formula	space group	system	functional	remark	computed bandgap [eV]	lab value
Li3LaPd2	C2/m, no. 12	-	r²SCAN	-	0.00	-
chalcopyrite CuAlSe2	I-42d	-	an optimally tuned hybrid with spin-orbit coupling	-	2.61	band gap = 2.67 eV (295 K)
Bi6MoO12	R-3, no. 148	start: HSE06	G₀W₀@HSE06 with spin-orbit coupling	-	2.86	-
PrGa4	Imma, no. 74	-	r²SCAN	4f levels left out	0.00	-
AgSbP2Te6	R-3, no. 148	-	DD-r²SCANH with spin-orbit coupling	-	0.99	-
InGa3O6	Cm, no. 8	-	HSE	-	3.71	(In0.25Ga0.75)2O3 (alloy): band gap = 4.55 eV (PLD film)
Ba2SrTeO6	C2/m	-	HSE	-	5.27	-
CaCu6O8	Fm-3m, no. 225	-	HSE	-	0.00	-
AlSiCN	P3m1, no. 156	-	DD-r²SCANH	-	5.06	-
SrLa2Te4	I-42d	-	HSE	-	1.91	-
samarium stannate	P21/c, no. 14	-	HSE	4f levels left out	3.87	-
Ga2GeS	I-42d, no. 122	-	r²SCAN+rVV10	-	1.23	-
Sc2Pt5Ga	Pbam, no. 55	-	r²SCAN	-	0.00	-
WSi	P4/nmm	-	HSE	-	0.00	-
Zn4CoFe4Rh3O16	C2/m	-	HSE	-	2.45	-
Gd3ScO	Pm-3m, no. 221	-	HSE	-	0.00	-
WGe	P213, no. 198	-	HSE	-	0.00	-
HfMoO4	Cmmm, no. 65	-	HSE	-	1.11	-
Pb4TiO6	Cc, no. 9	-	HSE	-	3.31	-
Li2BaSiS4	I-42m	-	HSE	-	3.71	-
Pb7ZnTi8O24	Pm-3m, no. 221	-	HSE	-	2.38	-
Cd2ZnSe2S	Cmc21, no. 36	-	DD-r²SCANH with spin-orbit coupling	-	2.44	-
W2NCl9	P21/c, no. 14	start: HSE06	G₀W₀@HSE06 with spin-orbit coupling	-	3.15	-
CdMnAl4Se8	P-4	-	HSE	-	3.14	-
Sr7CdTi6Ir2O24	P2, no. 3	-	HSE	-	1.51	-
Tl2PbMo2O8	R-3m, no. 166	-	HSE	-	4.18	-
BaYCuSe3	Cmcm, no. 63	-	r²SCAN	-	1.24	-
InAsSe	Pnma, no. 62	-	HSE	-	1.25	-
high carnegieite (NaAlSiO4)	-	-	DD-RSH-CAM	-	9.64	-
Ag9Ge2O8(NO3)	P1, no. 1	-	an optimally tuned hybrid with spin-orbit coupling	-	2.22	-
BaSiTeO6	P312, no. 149	-	HSE	-	5.44	-
trigonal zirconium molybdate	P-31c, no. 163	-	HSE	-	4.54	-